- PtPd3 [No. 65]: EAM (force field) atomic volume 14.6 Å³/atom
- ordered Sn1.5Si0.5C [No. 1], pressure: 5 GPa: PET-OMAD-S (machine-learned potential) atomic volume 18.1 Å³/atom
- Mg3LaZr2 [No. 123]: PBEsol atomic volume 23.5 Å³/atom
- demicheleite-(I) (BiSI) [Pnma]: rev-vdW-DF2 atomic volume 30.7 Å³/atom; vs observed: volume = 29.62 Å³/atom (diffraction)
- BaFe4O7 [P63/m], +2.25% uniaxial strain along [1-100]: rigid-ion Morse (force field) (remark: not the ground state) atomic volume 13.1 Å³/atom; vs observed: unstrained BaFe4O7 (P63/m): volume = 13.27 Å³/atom (diffraction)
- Ni3Pt4Cu [No. 123], +3% uniaxial deformation along [001]: LDA atomic volume 12.7 Å³/atom
- BaSP2O8 [No. 12]: MACE-MPA-0 (machine-learned potential) atomic volume 13.9 Å³/atom
- Na2Hg2CaBi2 [R-3m]: MACE-MPA-0 (machine-learned potential) atomic volume 31.7 Å³/atom
- ordered NiZr0.5Ti0.5 [No. 12], pressure: 7.5 GPa: r2SCAN atomic volume 14.4 Å³/atom
- Ta2Zn2C [No. 166]: r2SCAN+SOC atomic volume 14.5 Å³/atom
- BaMg2Si2O7 [No. 15]: PBEsol atomic volume 13.1 Å³/atom; vs observed: volume = 13.19 Å³/atom (diffraction)
- BaRhAsO6 [No. 163]: PBEsol atomic volume 14.2 Å³/atom
- Ce2Ir3PdSi4 [P-4m2], at 10 GPa: PET-OMat-S (machine-learned potential) atomic volume 16.4 Å³/atom
- MoPd8 [No. 139]: HSE06 atomic volume 14.8 Å³/atom
- Rh2CuAl3 [P4/mmm]: PBEsol atomic volume 13.1 Å³/atom
- KAgH3 [No. 139]: MS1 atomic volume 14.3 Å³/atom
- PtPd2Zn6 [No. 12], biaxially strained by -2.25% in the (001) plane: SevenNet-l3i5 (machine-learned potential) atomic volume 14.5 Å³/atom
- Co3Pt5 [P4/mmm]: PBEsol atomic volume 13.5 Å³/atom
- ZrIrCuIn [No. 216]: vdW-DF-C09 atomic volume 16.8 Å³/atom
- RhAl5 [No. 164]: MS-PBEl atomic volume 15.7 Å³/atom
- Ir5Pd [P4/mmm]: PBEsol atomic volume 14.1 Å³/atom
- PdCu4 [No. 12]: PBEsol atomic volume 12.1 Å³/atom; vs observed: PdCu4 (P42/m): volume = 12.44 Å³/atom (diffraction)
- Sn2GeN [No. 194]: PBEsol atomic volume 18.4 Å³/atom
- Ga2IBr [C2/m]: HSE06+D3 atomic volume 35.8 Å³/atom
- Fe7Ni [No. 47], biaxially strained by -1.5% in the (001) plane: EAM (force field) atomic volume 11.2 Å³/atom
- SrAuSn2Ge [No. 107]: BEEF-vdW atomic volume 27.1 Å³/atom
- PbSnTe2 [No. 123], biaxially strained by -2.25% in the (001) plane: PBEsol atomic volume 30.9 Å³/atom
- GeNH6F [No. 160]: CHGNet 0.3.0+D3(BJ) (machine-learned potential) atomic volume 10.1 Å³/atom
- Fe6Co2MnNi [No. 99], P4mm-ordered, unlike-pair fraction 14%: r2SCAN atomic volume 11.8 Å³/atom
- Gd2Au2In [P4/mbm]: r2SCAN atomic volume 24.0 Å³/atom
- Cr3Fe [Cmcm]: PET-OMat-S (machine-learned potential) atomic volume 11.4 Å³/atom
- PbCdTe2 [No. 156]: PBEsol atomic volume 39.2 Å³/atom